* Hf4Sn2SiGeO16 (P-4m2), -0.8% uniaxial strain along [110]: DFT (PBEsol) average volume per atom 12.1 Å³/atom
* AlGaInO6Sc (R3): DFT (PBEsol) average volume per atom 10.6 Å³/atom
* In (indium metal) (Im-3m): DFT (PBEsol) average volume per atom 25.7 Å³/atom [measured: In (I4/mmm): volume = 26.02 Å³/atom (diffraction)]
* AlGaP2 (P3m1): DFT (PBEsol) average volume per atom 20.2 Å³/atom
* HfN2Zr (P4/nmm), -1.2% biaxial strain in the (110) plane: DFT (PBEsol) average volume per atom 11.4 Å³/atom
* GeSbScTe4 (F222), I-4m2 order: DFT (PBEsol) average volume per atom 29.4 Å³/atom
* Cl2Li5N (R-3m), +1.5% uniaxial strain along [1-100]: PBEsol+D3(BJ) average volume per atom 12.6 Å³/atom
* Al4As6GaIn (C222): DFT (PBEsol) average volume per atom 23.7 Å³/atom